Simulation summary

At the PBE level, ZnMnSeS in P3m1, #156 (2:2 superlattice) shows a magnetic moment of 1.25 μB per atom.

According to r2SCAN, GdPtBi in F-43m has a magnetic moment of 2.34 μB per atom. Experiment gives it a saturation moment per atom of 2.167 μB (single crystal, in a saturating field, 1.4 K, high-field magnetisation).

At the HSE06 level, MnNF in Cmmm, #65 shows a magnetic moment of 1.00 μB per atom.

At the vdW-DF-C09 level, LaCoNiGe2 in P4/nmm, #129 (1:1 superlattice) (remark: doubtful) shows a magnetic moment of 0.12 μB per atom.

According to PBE+rVV10L+U, a 2D sheet of MnBi2Te4 (bilayer, parallel stacking, Te over Bi) has a magnetic moment of 0.71 μB per atom.

At the PBE level, Mn2Pt3Ni3 in Pmmm, #47 shows a magnetic moment of 1.15 μB per atom.

According to LDA, RuPtIr2Co2 in Pm (1 + 1 superlattice) has a magnetic moment of 0.43 μB per atom.

At the PBEsol level, VMoSSeTe2 in P3m1, #156 (1:1 superlattice) shows a magnetic moment of 0.13 μB per atom.

At the WC level, Ni2MnFe in P-6m2, #187 (1:1 superlattice) shows a magnetic moment of 0.72 μB per atom.

At the LAK level, HfVO4 in P-42_1m, #113 (2:2 superlattice) shows a magnetic moment of 0.17 μB per atom.

According to PBE, W2ReMoSe8 in P-6m2, #187 (1:1 superlattice) has a magnetic moment of 0.03 μB per atom.

At the PBEsol level, MnCuCdAl in P4mm, #99 shows a magnetic moment of 0.65 μB per atom.

At the PBE level, Ti4CoNiCu2 in P4mm, #99 (1:1 superlattice) shows a magnetic moment of 0.14 μB per atom.

According to LDA+U, a 2D sheet of cobaltous chloride (parallel-stacked bilayer, Cl on top of Cl) has a magnetic moment of 1.00 μB per atom.

At the PBE level, CoFe in P-6m2, #187 (remark: doubtful) shows a magnetic moment of 0.43 μB per atom. Measurements on CoFe (Pm-3m) find a saturation moment per atom of 2.4 μB (nearly complete atomic order).

According to LDA, a sheet of Cr2Se2Te has a magnetic moment of 1.20 μB per atom.